DFT results

Task: estimate the HSE06 result for SrTh2B2O8 (R-3m).
Answer: theoretical smallest direct band-gap energy Eg,dir 4.95 eV

Task: estimate the HSE06 result for β′-MoO3.
Answer: theoretical smallest direct band-gap energy Eg,dir 2.83 eV
As measured, MoO3 (orthorhombic alpha-MoO3, Pnma) has a smallest direct gap of 3.2 eV (nanostructure, diffuse reflectance spectroscopy).

Q: What does HSE06 give for Be2Ge5N8 (No. 31)?
A: The theoretical smallest direct band-gap energy Eg,dir is 3.95 eV and the theoretical Eg (with SOC) is 3.92 eV.

Q: What does HSE06 give for CdZnTeS (Pca21)?
A: The theoretical smallest direct band-gap energy Eg,dir is 2.10 eV, the density ρ is 5.28 g/cm3 and the decomposition energy ΔEd (compound minus competing phases) is 82 meV/atom.